triclinic Cu2ZrRuO6 (No. 1) | r2SCAN | volume 11.1 Å³/atom
BaSrYTaO6 (P42/n) | r2SCAN | volume 14.6 Å³/atom
monoclinic ordered Zr0.5Ti0.5O2 (No. 15) | r2SCAN | volume 10.6 Å³/atom
As (R-3m) | r2SCAN+rVV10 | volume 23.8 Å³/atom; vs lab value: As (Cmce): volume 22.43 Å³/atom (diffraction)
orthorhombic W2Au3P5 (No. 31) | r2SCAN+rVV10 | volume 16.2 Å³/atom
orthorhombic HfTa2CoB3 (No. 63) | r2SCAN | volume 11.5 Å³/atom
Ta4CuC (P-3m1) | r2SCAN | volume 15.4 Å³/atom
monoclinic MnFeF6 (No. 15) | r2SCAN+U | volume 17.3 Å³/atom
tetragonal LaZnO2 (No. 99) | r2SCAN | volume 14.6 Å³/atom
tetragonal BiRhO4 (No. 109) | r2SCAN | volume 12.3 Å³/atom
triclinic YAgTa2Te6 (No. 2) | r2SCAN+rVV10 | volume 28.4 Å³/atom
orthorhombic CaRuSiSe5 (No. 19) | r2SCAN | volume 22.9 Å³/atom
Bi3GaTe6 (P21/m) | r2SCAN+rVV10 | volume 34.5 Å³/atom
Ti2CrSn4 (P21/m), no spin | r2SCAN | volume 20.0 Å³/atom
tetragonal HfZnP (No. 129) | r2SCAN+rVV10 | volume 16.5 Å³/atom
monoclinic Na2BaMgI6 (No. 4) | r2SCAN | volume 38.3 Å³/atom